formula & space group & system & theory & remark & result & measured \\
\hline
Cs$_{2}$NaAlH$_{6}$ & No. 225 & - & DFT-PBEsol & - & calculated energy gap 2.1 eV & - \\
Hf$_{3}$Se$_{5}$Te & No. 156 & - & r²SCAN+rVV10 & - & ΔE$_{f}$ -1.4 eV atom⁻¹ & - \\
BS & No. 42 & in the unit cell of BSe & SevenNet-0+D3(BJ) (machine-learned potential) & doubtful: it relaxed to a cell whose proportions differ from the given one's by over 8%; without LO-TO splitting & highest optical phonon frequency at Γ 721 cm⁻¹ & unstrained BS (rhombohedral, gamma-GaS type, R-3m): highest zone-centre phonon 1047 cm⁻¹ (powder, 300 K, Raman spectroscopy) \\
Al$_{6}$PSb$_{5}$ & No. 25 & - & DFT-PBEsol & - & m$_{e}$* 0.22 m0 & - \\
Hf$_{2}$Ti$_{2}$O & No. 164 & - & DFT (r2SCAN) & - & ΔE$_{f}$ -1.0 eV atom⁻¹ & - \\
FeNiSi$_{2}$ & No. 123 & - & DFT (r2SCAN) & - & lowest ω$_{opt}$(Γ) (< 0 if imaginary) 167.8 cm⁻¹ & - \\
CsInCl$_{2}$ & No. 15 & in the unit cell of CsInBr$_{2}$ & hybrid DFT (HSE06) & - & calculated energy gap 3.5 eV & - \\
Sb$_{3}$S$_{2}$ & No. 166 & - & hybrid DFT (HSE06) & - & calculated energy gap 0.0 eV & - \\
BaCaNb$_{2}$B$_{8}$ & No. 71 & - & r²SCAN+SOC & - & ΔE$_{f}$ -0.4 eV atom⁻¹ & - \\
Mg$_{2}$HfIn & No. 12 & - & hybrid DFT (HSE06) & - & average DOS within approximately ±0.4 eV of the Fermi level 0.350 states/eV per atom & - \\
Mn$_{2}$AlSi & No. 123 & - & PET-OMat-S (machine-learned potential) & - & ΔE$_{f}$ -0.3 eV atom⁻¹ & - \\
MgAl & Pmmm & - & HSE12 & - & average DOS within approximately ±0.4 eV of the Fermi level 0.318 states/eV per atom & - \\
Mg$_{2}$ScSn & No. 123 & - & SOGGA & - & lowest ω$_{opt}$(Γ) (< 0 if imaginary) 145.3 cm⁻¹ & - \\
TaNi$_{2}$ & No. 191 & - & BEEF-vdW & - & ΔE$_{f}$ -0.2 eV atom⁻¹ & - \\
Ba2AgN & R3m & - & SOGGA11-X & - & calculated minimum vertical band gap 2.373 eV & - \\
FrYSe$_{2}$ & No. 166 & -1.6% axial strain in the [11$\bar{2}$0] direction & PET-MAD-S 1.6 (machine-learned potential) & - & lowest ω$_{opt}$(Γ) (< 0 if imaginary) 37.35 cm⁻¹ & - \\
AgZnVO$_{4}$ & No. 82 & under biaxial strain of +1.6% in the (100) plane & r²SCAN+rVV10 & - & calculated minimum vertical band gap 2.576 eV & - \\
Pb$_{2}$SSe & No. 166 & - & PET-OMAD-S (machine-learned potential) & - & K$_{0}$ 50 GPa & - \\
NaC & No. 189 & - & DFT-PBEsol & - & static ε$_{r}$ 9 & - \\
Cu2Ag & Cmcm & - & r²SCAN+SOC & - & ΔE$_{f}$ 0.1 eV atom⁻¹ & - \\
K2NaRbAg2Bi2 & Pm & - & r²SCAN+D3(BJ)-ATM & doubtful & static ε$_{r}$ 13 & - \\
V$_{3}$C$_{2}$N & No. 71 & under biaxial strain of +0.5% in the (001) plane & DFT (r2SCAN) & - & lowest ω$_{opt}$(Γ) (< 0 if imaginary) -77.17 cm⁻¹ & - \\
Ge$_{2}$Sc$_{2}$Se$_{5}$ & No. 160 & - & r²SCAN+rVV10 & - & volume per atom 24 Å^3/atom & - \\
KSmSe2 & R-3m & - & DFT-PBEsol & - & magnetic moment per atom 1.2 μ_B/atom & - \\
Ta$_{2}$Pd$_{3}$Ag & No. 99 & - & MACE-MPA-0 (machine-learned potential) & doubtful: the cell is unstable against strain in DFT & Hill-averaged shear modulus G$_{H}$ 58.11 GPa; Young's modulus (Voigt–Reuss–Hill average) 158.7 GPa; single-crystal elastic constant C11 231.8 GPa; single-crystal elastic constant C12 215.6 GPa; single-crystal elastic constant C13 137.2 GPa; single-crystal elastic constant C33 334.5 GPa & - \\
LaAu$_{2}$Al & No. 166 & - & hybrid DFT (HSE06) & - & ΔE$_{f}$ -0.7 eV atom⁻¹ & - \\
SrMn$_{2}$As$_{2}$ & No. 164 & in the unit cell of SrMn$_{2}$P$_{2}$ & MS0 & doubtful: the cells may be in different spin or electronic states, so their differences needn't come from the stated change & average DOS within approximately ±0.2 eV of the Fermi level 0.566 states/eV per atom; spin polarization near E$_{F}$ -5.84 % & - \\
zinc-blende MgTe & - & - & DFT-PBEsol & - & volume per atom 33 Å^3/atom & MgTe (P63mc): volume 33.00 Å³/atom (diffraction) \\
Hg2Zn4S5Se & R3m & - & DFT-PBEsol & - & volume per atom 22 Å^3/atom & - \\
Cu$_{3}$SbS$_{4}$ & No. 215 & - & PET-OMat-S (machine-learned potential) & - & volume per atom 20 Å^3/atom & Cu3SbS4 (I-42m): volume 19.49 Å³/atom (diffraction) \\
Li3PS4 & I-42m & - & evGW0@r²SCAN & - & calculated minimum vertical band gap 5.180 eV & - \\
Li$_{2}$BaSe$_{2}$ & No. 164 & - & WC & - & reciprocal of the direction-averaged inverse hole effective mass 0.489 m0 & - \\